Simulation summary

- monoclinic Li3Fe2O5 (C2/c): r²SCAN+U mean atomic volume 8.5 A^3/atom
- cubic Sr3PbTe4 (Pm-3m): r²SCAN+rVV10 mean atomic volume 36.5 A^3/atom
- tetragonal ZnHfMoO6 (I41/amd): r2SCAN mean atomic volume 13.2 A^3/atom
- Ga6Se (Pmna): r2SCAN mean atomic volume 24.6 A^3/atom
- triclinic WP2Se7 (P1): r²SCAN+rVV10 mean atomic volume 25.7 A^3/atom
- orthorhombic CuMnRhO4 (Imma): HSE06+D3 mean atomic volume 10.3 A^3/atom
- WSi3 (Pmma): r2SCAN mean atomic volume 14.9 A^3/atom
- La8Fe4Ti4GeAsP2N12 (Pmm2): r2SCAN mean atomic volume 15.8 A^3/atom
- monoclinic BaW2O6 (C2/m): r²SCAN+U mean atomic volume 15.7 A^3/atom
- orthorhombic ZrTi2Ni3As (Pmm2): r2SCAN mean atomic volume 14.1 A^3/atom
- In2WO3 (P-1): HSE06 mean atomic volume 16.3 A^3/atom
- GaSn3As5 (P1): r²SCAN+rVV10 mean atomic volume 26.4 A^3/atom
- trigonal Ni2Sb2Te5 (P-3m1): r²SCAN+rVV10 mean atomic volume 25.4 A^3/atom
- ZnWN2 (P63mc): r2SCAN mean atomic volume 10.5 A^3/atom
- LiAg2VO4 (P-1): r2SCAN mean atomic volume 13.5 A^3/atom
- orthorhombic V3S4 (Pnnm): r2SCAN mean atomic volume 16.1 A^3/atom [observed: V3S4 (P63/m): volume 16.91 Å³/atom (170 K, diffraction)]